With HSE06, we obtain for KTaO3 (Pm-3m) (+1.2% uniaxial strain along [001]) a theoretical smallest direct gap of 4.188 eV. In experiments on unstrained KTaO3 (Pm-3m), the smallest direct gap is 4.15 eV (295 K, spectroscopic ellipsometry).

With r2SCANh, we obtain for LaPbO2Br (I4mm) (+2% biaxial strain in the (001) plane, other dimensions held) a theoretical smallest direct gap of 4.128 eV.

With HSEsol, we obtain for orthorhombic BaBi2CaI2O4 (Amm2, orthorhombic) (+3% (001) biaxial strain) a theoretical smallest direct gap of 3.897 eV.

Calculations on tetragonal Ga5In2Sb7 (I-4m2, tetragonal) with HSE06 yield a theoretical smallest direct gap of 0.494 eV.

With r2SCANh, we obtain for orthorhombic AgTeTl (Pnma, orthorhombic) a theoretical smallest direct gap of 1.404 eV.

Calculations on orthorhombic Ge3N2O3 (Cmcm, orthorhombic) (lattice fixed to that of Ti3N2O3) with Hartree-Fock+SOC yield a theoretical smallest direct gap of 10.48 eV.

With HSE06, we obtain for tetragonal HfO8Si2Ti (I-4m2, tetragonal) a theoretical smallest direct gap of 4.466 eV.

Calculations on rhombohedral AuCsF6 (R-3, rhombohedral) (-1% (10-10) biaxial strain) with SOGGA11-X yield a theoretical smallest direct gap of 7.095 eV.

With HISS, we obtain for SiS2 (Pna21) (+1.5% biaxial strain in the (001) plane, other dimensions held) a theoretical smallest direct gap of 4.931 eV, an elastic strain energy of 2.189 meV atom⁻¹ and an average in-plane stress (tensile positive) of 1.022 GPa.

Calculations on orthorhombic HfO8Zr3 (C222, orthorhombic) with r2SCAN yield a theoretical smallest direct gap of 4.625 eV.

With PBEsol, we obtain for cubic H6LaNaRu (F-43m, cubic) (applied [001]–[110] shear of +6.75%) a theoretical smallest direct gap of 2.366 eV.

Calculations on K2H2Se (C2/c) with HSE06 yield a theoretical smallest direct gap of 4.455 eV.

Calculations on BeHg3S4 (I-42m) (+0.5% biaxial strain in the (001) plane) with r2SCAN+D3(BJ)-ATM yield a theoretical smallest direct gap of 0.822 eV.

Calculations on Sr2CuO2Br (R-3m) with HSE06 yield a theoretical smallest direct gap of 4.279 eV.

Calculations on rhombohedral AsB2Sb (R3m, rhombohedral) (uniaxial [1-100] strain of +1.5%) with HSE06 yield a theoretical smallest direct gap of 1.920 eV.

With HSE06, we obtain for AgCuGa2S2Te2 (C2) a theoretical smallest direct gap of 1.378 eV and a mh* (harmonic average over directions) of 0.282 m_e.

Calculations on wurtzite GaP (P63mc, hexagonal) (-0.75% (10-10) biaxial strain) with r2SCAN yield a theoretical smallest direct gap of 1.669 eV. In the lab, GaP (P63mc) shows a band gap of 2.19 eV (nanostructure, film, 10 K, photoluminescence excitation).

Calculations on monoclinic Cd2Na2SnTe4 (C2/m, monoclinic) with EV93 yield a theoretical smallest direct gap of 1.189 eV.

Calculations on rhombohedral Cl3GeH4N (R3, rhombohedral) (at 2 GPa) with HSE06+D3 yield a theoretical smallest direct gap of 1.871 eV.

With B3PW91, we obtain for triclinic AlOPS3 (P1, triclinic) a theoretical smallest direct gap of 4.638 eV.

With PBEsol, we obtain for rhombohedral IrNaSe2 (R-3m, rhombohedral) a theoretical smallest direct gap of 0.797 eV.

Calculations on Li2MgZrSe4 (P2/m) with SCAN0 yield a theoretical smallest direct gap of 2.244 eV.

With rVV10, we obtain for orthorhombic Al3GaInP5 (Imm2, orthorhombic) a theoretical smallest direct gap of 1.570 eV.

Calculations on orthorhombic Li3Se2TaTe2 (Cmm2, orthorhombic) (uniaxial [010] strain of +0.75%) with HSE06 yield a theoretical smallest direct gap of 3.131 eV.

With DD-r2SCANH, we obtain for chalcopyrite MgP2Si (I-42d, tetragonal) a theoretical smallest direct gap of 2.154 eV. Measurements on MgP2Si (I-42d) find a band gap of 2.03 eV (chalcopyrite, 298 K, pseudodirect, E perpendicular to c, photoconductivity).

Calculations on SiF4 (I-43m) (at 2 GPa) with DD-r2SCANH yield a theoretical smallest direct gap of 16.04 eV.

Calculations on P2Se (P21/m) (-0.75% biaxial strain in the (001) plane) with r2SCAN+D3(BJ) yield a theoretical smallest direct gap of 0.674 eV.

Calculations on Ba2CuAgCd2S5 (Cm) (+2.25% biaxial strain in the (001) plane) with GW (G₀W₀@r2SCAN) yield a theoretical smallest direct gap of 1.760 eV.

Calculations on trigonal Al3As6BiGa2 (P3m1, trigonal) (lattice fixed to that of InGa2Al3As6) with r2SCAN+SOC yield a theoretical smallest direct gap of 0.507 eV.

With PBEsol+D3, we obtain for rhombohedral perovskite AlLaO3 (uniaxial [0001] strain of -0.8%) a theoretical smallest direct gap of 3.792 eV. Experimentally, unstrained AlLaO3 (R-3c) has a band gap of 5.6 eV (single crystal, optical measurement).

With HSEsol, we obtain for rhombohedral BiCsF6Rb2 (R3, rhombohedral) a theoretical smallest direct gap of 6.217 eV, a GH of 8.33 GPa, an aggregate Young's modulus Y (VRH) of 22.31 GPa, an elastic stiffness coefficient c11 of 45.21 GPa, an elastic stiffness coefficient c12 of 27.60 GPa and an elastic stiffness coefficient c13 of 16.42 GPa.

Calculations on Zn2SSe (P3m1) (+2.25% uniaxial strain along [0001]) with HSE06 yield a theoretical smallest direct gap of 2.522 eV.